Simulation summary

When Fe3(HPO4)4·4H2O (P21/c) is calculated with hybrid DFT (HSE06), the sizes of the largest moments within atomic spheres (Fe) is 4.07 μB.
We ran DFT (r2SCAN) on rhombohedral AcGaF6 (R-3m) and found that its bulk over shear modulus is 2.46, its longitudinal sound speed is 5.06 km/s, its transverse sound speed is 2.60 km/s, its mean sound speed is 2.91 km/s, its Debye temperature is 371 K and its minimum lattice thermal conductivity is 1.0 W/(m K).
We ran r²SCAN+U shifted to the HSE06 gap on monoclinic Ca2CrTiO6 (P21/c) and found that its computed onset above band gap is 0.26 eV, its onset of direct absorption at 10 per μm is 2.48 eV, its direct absorption at 589 nm is 0.00 per μm and its efficiency of an ideal solar cell 0.5 μm thick by direct absorption is 12.8 %.
When orthorhombic Ba2GdInSe5 (Cmc21) is calculated with hybrid DFT (HSE06), the computed least direct gap is 2.01 eV. As measured, Ba2GdInSe5 (Cmc21) has a band gap of 2.24 eV (diffuse reflectance).
We ran r²SCAN+U on monoclinic MnTiO4 (P21/c) and found that its electron density of states mass is 4.5 m_e, its effective density of conduction states at 300 K is 2.4e+20 per cm³, its distance to the next conduction band of its spin is 0.00 eV, its hole mass is 1.9 m_e, its hole density of states mass is 1.9 m_e and its effective density of valence states at 300 K is 6.4e+19 per cm³.
We ran DFT (r2SCAN) on tetragonal FePt2Zn (I4/mmm) and found that its reflectance (450 nm) is 53 %, its reflectance (550 nm) is 56 %, its reflectance (633 nm) is 54 % and its reflectance (650 nm) is 54 %.
When cubic Ni7Pt (Fm-3m) is calculated with DFT (r2SCAN), the interband ε2 (0.5 eV) is 72, the interband ε2 (0.75 eV) is 38, the interband ε2 (1 eV) is 32, the interband ε2 (1.25 eV) is 32, the interband ε2 (1.5 eV) is 32 and the interband ε2 (2 eV) is 25.
We ran DFT (r2SCAN) on MgPd3B (Cc) and found that its mean Bader charge (Mg) is 1.61 e, its mean Bader charge (Pd) is -0.58 e and its mean Bader charge (B) is 0.12 e.
When KLi2BN2 (I4/mmm) is calculated with hybrid DFT (HSE06), the computed band gap is 4.4 eV.
We ran DFT (r2SCAN) on monoclinic Nb2SnC (niobium tin carbide) (C2/m) and found that its reflectance (450 nm) is 47 %, its reflectance (550 nm) is 47 %, its reflectance (633 nm) is 48 % and its reflectance (650 nm) is 49 %.
We ran r²SCAN+U on orthorhombic SnTaV2O8 (Cmmm) and found that its elastic constant (C44) is 125 GPa, its elastic constant (C55) is 108 GPa and its elastic constant (C66) is 52.3 GPa.
We ran DFT (r2SCAN) on orthorhombic SrAg5Zn2 (Immm) and found that its quadrupole coupling size (Zn) is 7.58 MHz and its highest NQR line (Zn) is 2.11 MHz.